Crystal  Space group  Method  Result  experiment
intermetallic FePt  Pmma, #51  DFT (r2SCAN)  maximum local magnetic moment 3.33 μ_B; μ_0M_s 1.51 T; Fermi-level spin polarization magnitude 51 %; magnetic energy difference ΔE = E_other − EFM (lowest-energy other order) 16 meV per magnetic atom  FePt (L1_0, P4/mmm): saturation magnetisation 1.433 T (approximate); FePt (P4/mmm): ordered moment 2.8 μB (for Fe)
cobalt gallium antimonide (Co5GaSb2)  P6_3mc, #186  DFT (r2SCAN)  maximum local magnetic moment 2.18 μ_B; μ_0M_s 0.50 T; Fermi-level spin polarization magnitude 9 %; magnetic energy difference ΔE = E_other − EFM (lowest-energy other order) 188 meV per magnetic atom  -
lithium strontium manganese nitride (Li3SrMnN3)  R-3, #148  DFT (r2SCAN)  maximum local magnetic moment 1.70 μ_B; μ_0M_s 0.00 T; magnetic energy difference ΔE = E_other − EFM (lowest-energy other order) -90 meV per magnetic atom  -
manganese oxide (MnO2)  Pnma, #62  r2SCAN+U  maximum local magnetic moment 2.70 μ_B; μ_0M_s 0.00 T; magnetic energy difference ΔE = E_other − EFM (lowest-energy other order) -11 meV per magnetic atom  MnO2 (rutile, P42/mnm): ordered moment 2.34 μB (for Mn, neutron scattering)
intermetallic Y9Co8Ga2Al5  Pm, #6  DFT (r2SCAN)  maximum local magnetic moment 1.41 μ_B; μ_0M_s 0.00 T; Fermi-level spin polarization magnitude 11 %  -
calcium titanium technetium oxide (Ca8Ti7TcO24)  P-1, #2  DFT (r2SCAN)  maximum local magnetic moment 1.59 μ_B; μ_0M_s 0.00 T; magnetic energy difference ΔE = E_other − EFM (lowest-energy other order) -14 meV per magnetic atom  -
actinium copper oxide (AcCu3O4)  Pm-3n, #223  DFT (r2SCAN)  maximum local magnetic moment 0.38 μ_B; μ_0M_s 0.00 T; Fermi-level spin polarization magnitude 0.00 %; magnetic energy difference ΔE = E_other − EFM (lowest-energy other order) -8 meV per magnetic atom  -
titanium copper hydride (TiCuH)  P4/nmm, #129  r2SCAN+rVV10  maximum local magnetic moment 0.31 μ_B; μ_0M_s 0.00 T; Fermi-level spin polarization magnitude 0.00 %; magnetic energy difference ΔE = E_other − EFM (lowest-energy other order) -6 meV per magnetic atom  -